When CdGePBi in R3m is calculated with GGA-PBE, the average band velocity magnitude at EF is 8.429 10⁵ m/s.

We ran LDA on Fe2CoNi in P4/mmm (remark: doubtful) and found that its average band velocity magnitude at EF is 2.217 10⁵ m/s.

We ran optB88-vdW on zirconium mononitride in P63/mmc (+3% biaxial strain parallel to (0001), zero out-of-plane strain) (remark: doubtful) and found that its average band velocity magnitude at EF is 4.403 10⁵ m/s.

We ran LDA on D022 vanadium trialuminide and found that its average band velocity magnitude at EF is 2.215 10⁵ m/s.

When ordered Cd0.5Zn0.5Se in R-3m is calculated with LDA, the average band velocity magnitude at EF is 4.317 10⁵ m/s.

When NbIr in Pmma is calculated with r²SCAN (remark: doubtful), the average band velocity magnitude at EF is 4.361 10⁵ m/s.

We ran GGA-PBEsol on Fe2PdNi in P4/mmm (-1.5% (001) biaxial strain) (remark: doubtful) and found that its average band velocity magnitude at EF is 4.706 10⁵ m/s.

When hafnium mononitride in P63/mmc (+0.5% (0001) biaxial strain) is calculated with GGA-PBE (remark: doubtful), the average band velocity magnitude at EF is 4.753 10⁵ m/s.

When SnCdSe2 in P4/mmm (+2.4% uniaxial deformation along [001]) is calculated with MS2 (remark: doubtful), the average band velocity magnitude at EF is 6.745 10⁵ m/s.

We ran r²SCAN on LaBi3 in Pm-3m (remark: doubtful) and found that its average band velocity magnitude at EF is 8.480 10⁵ m/s.

We ran GGA-PBEsol on ordered Si0.5Sn0.5 in P-3m1 and found that its average band velocity magnitude at EF is 4.823 10⁵ m/s, its Voigt–Reuss–Hill shear modulus is 19.19 GPa, its VRH-averaged elastic modulus E is 51.63 GPa, its single-crystal elastic constant C11 is 71.46 GPa, its single-crystal elastic constant C12 is 46.02 GPa and its single-crystal elastic constant C13 is 38.71 GPa.

When trinickel silicide in Pm-3m is calculated with GGA-PBEsol, the average band velocity magnitude at EF is 1.661 10⁵ m/s, the Voigt–Reuss–Hill shear modulus is 118.2 GPa, the VRH-averaged elastic modulus E is 304.5 GPa, the single-crystal elastic constant C11 is 352.5 GPa, the single-crystal elastic constant C12 is 182.9 GPa and the single-crystal elastic constant C44 is 147.7 GPa. In experiments on it, the Young's modulus is 139.3 GPa.

When AgAl3 in Cmmm (in the CuAl3 lattice) is calculated with AM05 (remark: doubtful), the average band velocity magnitude at EF is 9.961 10⁵ m/s.

We ran GGA-PBE on CdMnO2 in R-3m (+2.4% biaxial strain parallel to (0001), zero out-of-plane strain) and found that its average band velocity magnitude at EF is 2.366 10⁵ m/s, its maximum local spin moment is 4.323 μ_B, its strain energy Es is 12.91 meV/atom and its average in-plane normal stress (+ tensile, − compressive) is 6.843 GPa.

We ran LDA on ruthenium aluminide in P-6m2 (in the RuIr lattice) (remark: doubtful) and found that its average band velocity magnitude at EF is 5.081 10⁵ m/s.

When ordered Sn0.25Si0.25Ge0.5 in Pmm2 is calculated with r²SCAN, the average band velocity magnitude at EF is 10.90 10⁵ m/s.

We ran LDA on PtTe2 in P-3m1 (remark: doubtful) and found that its average band velocity magnitude at EF is 5.453 10⁵ m/s.

We ran r²SCAN on body-centered cubic elemental silver and found that its average band velocity magnitude at EF is 14.47 10⁵ m/s, its single-crystal elastic constant C11 is 93.50 GPa, its single-crystal elastic constant C12 is 102.6 GPa and its single-crystal elastic constant C44 is 56.50 GPa.

When AuCu3-type YSn3 is calculated with GGA-PBE, the average band velocity magnitude at EF is 6.917 10⁵ m/s.

When YbSi in Cmcm (+1.6% uniaxial deformation along [100]) is calculated with WC (remark: doubtful), the average band velocity magnitude at EF is 0.678 10⁵ m/s.

When ordered EuS0.5Te0.5 in P4/mmm is calculated with GGA-PBEsol, the average band velocity magnitude at EF is 1.382 10⁵ m/s and the maximum local spin moment is 6.581 μ_B.

When ordered Zr0.5Hf0.5Si in Pmmm (in the ZrTiSi2 lattice) is calculated with LDA, the average band velocity magnitude at EF is 5.800 10⁵ m/s.

We ran LDA on CaSnPb2 in P4/mmm (remark: doubtful) and found that its average band velocity magnitude at EF is 5.396 10⁵ m/s.

We ran GGA-PBE on delafossite PdCoO2 in R-3m and found that its average band velocity magnitude at EF is 4.615 10⁵ m/s.

When La3Al in Pm-3m (in the La3Sn lattice) is calculated with GGA-PBEsol (remark: doubtful), the average band velocity magnitude at EF is 3.058 10⁵ m/s.

When Zn2SbBr in P3m1 is calculated with rev-vdW-DF2 (remark: doubtful), the average band velocity magnitude at EF is 3.873 10⁵ m/s.

When rock-salt EuTe in Fm-3m is calculated with GGA-PBE, the average band velocity magnitude at EF is 1.437 10⁵ m/s, the Voigt–Reuss–Hill shear modulus is 23.71 GPa, the VRH-averaged elastic modulus E is 57.76 GPa, the single-crystal elastic constant C11 is 91.86 GPa, the single-crystal elastic constant C12 is 5.31 GPa and the single-crystal elastic constant C44 is 15.47 GPa. As measured, it has a C11 of 93.6 GPa (single crystal, 77.6 K, ultrasonic velocities), a C12 of 6.7 GPa (77.6 K) and a C44 of 16.3 GPa (single crystal, 77.6 K, ultrasonic velocities).

We ran LAK on CsCl-type TiFe (at 8 gigapascals) and found that its average band velocity magnitude at EF is 5.462 10⁵ m/s, its direction-averaged Drude plasma frequency is 3.382 eV and its direction-averaged resistivity scaling figure of merit (ρ0λ) is 25.34 10⁻¹⁶ Ω m².

We ran GGA-PBE on austenite (iron) (remark: not the ground state) and found that its average band velocity magnitude at EF is 3.685 10⁵ m/s, its spin polarization near the Fermi level is 16.46 % and its maximum local spin moment is 1.078 μ_B. Experiment gives Fe (Fm-3m) an ordered moment of 0.7 μB (fcc, for Fe, metastable fcc phase).

We ran BLYP on auricupride (AuCu3) (remark: doubtful) and found that its average band velocity magnitude at EF is 9.010 10⁵ m/s.

When L12 LuAl3 (in the LuGa3 lattice) is calculated with rev-vdW-DF2 (remark: doubtful), the average band velocity magnitude at EF is 7.160 10⁵ m/s.

We ran GGA-PBE on platinum dialuminide in P-3m1 (remark: doubtful) and found that its average band velocity magnitude at EF is 7.292 10⁵ m/s.